Simulation summary

Crystal & Space group & System & Method & V/N [A^3/atom] & experimental value \\
\hline
ZrScAg8 & P4/m & - & HSE & 18.1 & - \\
Ti4PtAg & P4/mmm & - & MACE-MPA-0 (machine-learned potential) & 16.6 & - \\
Mg2NiAg3 & R-3m & - & DFT-LDA & 16.6 & - \\
Ta2Pd3Ag & P4mm & - & BEEF-vdW & 16.7 & - \\
AgGaGeSe4 & I-4 & - & r²SCAN & 25.5 & - \\
InSe2 & C2/m & - & optPBE-vdW & 27.7 & - \\
TiIrCu & Cmcm & - & r²SCAN & 14.5 & - \\
bismuth sulfide & C2/c & - & DFT-LDA & 26.8 & Bi2S3 (Pnma): volume 25.36 Å³/atom (diffraction) \\
LaNiCuZn & R3m & - & HSE & 19.0 & - \\
Cs2MgI2Br2 & I4/mmm & - & GGA-PBEsol & 38.9 & - \\
Mg2PbSnTe4 & Pmm2 & - & DFT-LDA & 28.6 & - \\
ruthenium aluminide & P4/mmm & - & SOGGA & 13.1 & RuAl (Pm-3m): volume 13.39 Å³/atom (diffraction) \\
yavapaiite-type BaGeP2O8 & C2/m & - & TM & 12.8 & volume 12.95 Å³/atom (293 K, diffraction) \\
HfTiN2O & I4mm & +0.8% biaxial strain in the (110) plane & r²SCAN & 15.9 & - \\
V2InC & P6_3/mmc & - & DFT-LDA & 12.8 & - \\
Ti2Ru3Al & P4/mmm & - & r²SCAN & 14.0 & - \\
Ti6PtSn2 & P-62m & - & HSEsol & 17.4 & - \\
MgZn5Se4Te2 & P3m1 & - & r²SCAN & 25.3 & - \\
V2GaC & P63/mmc & - & r2SCAN+rVV10 & 11.7 & - \\
magnesium hexafluorostannate & Fm-3m & at 16 gigapascals & r²SCAN & 13.3 & - \\
CaPbSe2 & P4/mmm & - & WC & 27.4 & - \\
TiV2Cu & F-43m & - & vdW-DF-cx & 13.4 & - \\
Zn4Se2STe & I-42m & - & Stillinger-Weber (force field) & 23.5 & - \\
WAu2Ag & P4/mmm & - & r²SCAN & 16.8 & - \\